1. SrAgPt2Sn in I-4m2, no. 119, in the unit cell of SrMgPt2Sn: HSE06 calculated band gap 0.00 eV
2. ordered GaBr0.5Cl0.5 in Amm2, no. 38: HSE06+D3(BJ) (remark: doubtful: it relaxed to a cell whose proportions differ from the given one's by over 8%) calculated band gap 1.32 eV
3. RbLi2F3 in I4/mmm, no. 139: r2SCAN calculated band gap 8.37 eV
4. PbSnO3 in C2/m, no. 12: SOGGA11-X calculated band gap 4.59 eV [experiment: PbSnO3 (Fd-3m): band gap = 2.8 eV (powder, UV-vis diffuse reflectance)]
5. MgTe in Fm-3m, no. 225: MN12-SX calculated band gap 1.69 eV [experiment: MgTe (zincblende, F-43m): band gap = 3.4 eV (direct, low temperature)]
6. LiBaP in P63/mmc, no. 194: HSE06 calculated band gap 1.72 eV
7. BP in Fmm2, no. 42: r2SCANh calculated band gap 0.68 eV [experiment: BP (F-43m): band gap = 2.0 eV (300 K)]
8. AgI in Cmme, no. 67: rVV10 calculated band gap 1.74 eV [experiment: AgI (phase not stated): band gap = 2.8 eV (298 K)]